First-principles data

CdZn2F2Br4 (I4/mmm)
functional: PET-MAD-S 1.6 (machine-learned potential)
volume: 24.5 Å3/atom

H2Cd2O2BrCl (P3m1)
functional: SevenNet-0+D3(BJ) (machine-learned potential)
volume: 15.8 Å3/atom

Pb2Au4As2PSb (Cm)
functional: DFT-PBE
volume: 26.3 Å3/atom

Cu4Ni (C2/m)
functional: DFT-PBE
volume: 11.6 Å3/atom

2H-SnS2 (P-3m1)
functional: revPBE+D3(BJ)
volume: 21.5 Å3/atom

chalcopyrite ZnSiP2 (I-42d)
functional: SevenNet-0 (machine-learned potential)
volume: 19.3 Å3/atom

Mg3HgS2Se2 (Amm2)
functional: DFT-PBEsol
volume: 24.9 Å3/atom

MgCdS2 (Cm)
functional: DFT-r2SCAN
volume: 24.0 Å3/atom

Al2GaP3 (Imm2)
functional: PBE+D3
volume: 20.7 Å3/atom

ZnCdSeS (R3m)
functional: DFT-PBEsol
volume: 23.4 Å3/atom

V2Te3 (R-3)
functional: DFT-PBE
volume: 25.0 Å3/atom

Pb4Hf3ZrO12 (I4mm)
functional: SevenNet-0 (machine-learned potential)
volume: 14.7 Å3/atom

AlTlPAs (P3m1)
functional: PET-MAD-S 1.6 (machine-learned potential)
volume: 25.2 Å3/atom

AlIn2GaAsP3 (Cm)
functional: PBEsol+D3(BJ)
volume: 22.8 Å3/atom

altaite (PbTe)
functional: LAK
volume: 37.8 Å3/atom
experimental value: volume = 33.60 Å³/atom (diffraction)

WTiGe2Si2 (F222)
functional: SevenNet-0 (machine-learned potential)
volume: 14.8 Å3/atom

AlBeB (F-43m)
functional: DFT-PBEsol
volume: 10.1 Å3/atom

GaScN2 (P3m1)
functional: DFT-PBEsol
volume: 12.8 Å3/atom

AsP3 (R-3m)
functional: PBE+D3(BJ)
volume: 17.0 Å3/atom

CdHgTe2 (Pmc21)
functional: SevenNet-0 (machine-learned potential)
volume: 36.7 Å3/atom

LiC6 (P6/mmm)
functional: DFT-PBEsol
volume: 8.4 Å3/atom

RuB2 (Pmmn)
functional: DFT-r2SCAN
volume: 9.0 Å3/atom
experimental value: volume = 8.97 Å³/atom (diffraction)

Ga3AlH12 (R-3m)
functional: DFT-r2SCAN
volume: 12.0 Å3/atom

GeBiSbTe4 (R3m)
functional: rev-vdW-DF2
volume: 31.9 Å3/atom